MgYAg<sub>2</sub> [Fm-3m, cubic] was studied in DFT-r2SCAN, where its volume per atom equals 21.1 Å^3/atom.
Within PET-MAD-S 1.6 (machine-learned potential), LiThNTe [R-3m, rhombohedral] is found to have a volume per atom of 21.4 Å^3/atom.
Y<sub>2</sub>Se<sub>3</sub> [R-3m, rhombohedral] was studied in optPBE-vdW, where its volume per atom equals 29.3 Å^3/atom.
Sc<sub>2</sub>Pd<sub>2</sub>PBiO<sub>2</sub> [P4mm, tetragonal] was studied in r2SCAN+D3(BJ)-ATM, where its volume per atom equals 16.7 Å^3/atom.
InGa2AlP4 [P-42m] (+0.5% biaxial strain in the (001) plane) was studied in DFT-PBEsol, where its volume per atom equals 21.5 Å^3/atom.
Within DFT-PBEsol, Ga5As4Sb [R3m] (at 1.5 GPa) is found to have a volume per atom of 23.3 Å^3/atom.
CsMgSb [P4/nmm] was studied in DFT-r2SCAN, where its volume per atom equals 36.7 Å^3/atom.
Sb<sub>2</sub>Se<sub>2</sub>Te [R3m, rhombohedral] (uniaxial strain ∥ [0001]: -1%) was studied in PET-OMat-S+D3(BJ) (machine-learned potential), where its volume per atom equals 27.9 Å^3/atom. In the lab, unstrained Sb2Se2Te (R3m) shows a volume of 28.79 Å³/atom (diffraction).